Calculated properties

compound; space group; case; functional; remark; result; experiment
N2NbTi; No. 187; -; DFT-PBEsol; -; "DOS within ~0.2 eV of EF 0.616 states/eV per atom; Fermi velocity averaged over the Fermi surface 2.440 10⁵ m/s; Hill shear modulus 187.6 GPa; E_VRH 466.5 GPa; elastic constant C11 555.8 GPa; elastic constant C12 186.9 GPa"; -
rhombohedral Sb; No. 166; -; DFT-PBE; doubtful; DOS within ~0.2 eV of EF 0.082 states/eV per atom; -
ordered MoGe0.5Si1.5; No. 99; -; DFT-PBE; -; DOS within ~0.2 eV of EF 0.107 states/eV per atom; -
V; No. 229; -; DFT-PBEsol; -; "DOS within ~0.2 eV of EF 1.714 states/eV per atom; Fermi velocity averaged over the Fermi surface 4.092 10⁵ m/s"; -
YAu; Pm-3m; on the lattice of ScAu; DFT (LDA); -; "DOS within ~0.2 eV of EF 0.635 states/eV per atom; Fermi velocity averaged over the Fermi surface 6.546 10⁵ m/s"; -
CdTi2; No. 139; +1.6% biaxial strain in the (001) plane; DFT-r2SCAN; -; "DOS within ~0.2 eV of EF 0.586 states/eV per atom; Fermi velocity averaged over the Fermi surface 2.751 10⁵ m/s; Drude plasma energy ħω_p averaged over directions 2.917 eV; basal-plane Drude plasma energy ħω_p 2.932 eV; intraband plasma energy for polarisation parallel to the c axis 2.886 eV; orientation-averaged ρλ product 20.86 10⁻¹⁶ Ω m²"; -
Rh; Fm-3m; -; DFT-PBEsol; -; "DOS within ~0.2 eV of EF 1.273 states/eV per atom; Fermi velocity averaged over the Fermi surface 6.180 10⁵ m/s; Hill shear modulus 175.1 GPa; E_VRH 439.1 GPa; elastic constant C11 472.9 GPa; elastic constant C12 209.6 GPa"; shear modulus 149.9 GPa, Young's modulus 386 GPa (fcc), C11 412.6 GPa (single crystal, 300 K), C12 194 GPa (fcc, 300 K)
LiPt; P-6m2; -; DFT-PBE; doubtful; DOS within ~0.2 eV of EF 0.311 states/eV per atom; -
AlCTi2 MAX phase; -; -; DFT (LDA); -; DOS within ~0.2 eV of EF 0.328 states/eV per atom; -
Ti2CAs; R-3m; -; DFT (LDA); -; "DOS within ~0.2 eV of EF 0.767 states/eV per atom; Fermi velocity averaged over the Fermi surface 3.011 10⁵ m/s"; -
Ga2Zn3; No. 166; -; DFT-r2SCAN; -; "DOS within ~0.2 eV of EF 0.332 states/eV per atom; Drude plasma energy ħω_p averaged over directions 10.29 eV; basal-plane Drude plasma energy ħω_p 9.756 eV; intraband plasma energy for polarisation parallel to the c axis 11.29 eV; orientation-averaged ρλ product 6.949 10⁻¹⁶ Ω m²; ρλ perpendicular to the c-axis 7.516 10⁻¹⁶ Ω m²"; -
AuAg2In; P3m1; -; DFT-PBE; -; DOS within ~0.2 eV of EF 0.207 states/eV per atom; -
Al5Ni; No. 123; -; revTPSS; -; DOS within ~0.2 eV of EF 0.374 states/eV per atom; -
diamond-cubic Ge; Fd-3m; -; GFN1-xTB (tight binding); -; "DOS within ~0.2 eV of EF 0.023 states/eV per atom; E − E_lonsdaleite -7.55 meV/atom"; -
fluorite-type H2La; -; +2% biaxial strain in the (001) plane; DFT-PBE; -; "DOS within ~0.2 eV of EF 0.319 states/eV per atom; Fermi velocity averaged over the Fermi surface 5.120 10⁵ m/s; elastic strain energy 3.127 meV/atom; mean in-plane stress (negative in compression) 1.604 GPa"; -
hcp Re; -; -1.2% biaxial strain in the (0001) plane; DFT-PBEsol; -; "DOS within ~0.2 eV of EF 0.743 states/eV per atom; Drude plasma energy ħω_p averaged over directions 8.000 eV; basal-plane Drude plasma energy ħω_p 7.357 eV; intraband plasma energy for polarisation parallel to the c axis 9.151 eV; orientation-averaged ρλ product 5.709 10⁻¹⁶ Ω m²; ρλ perpendicular to the c-axis 6.753 10⁻¹⁶ Ω m²"; -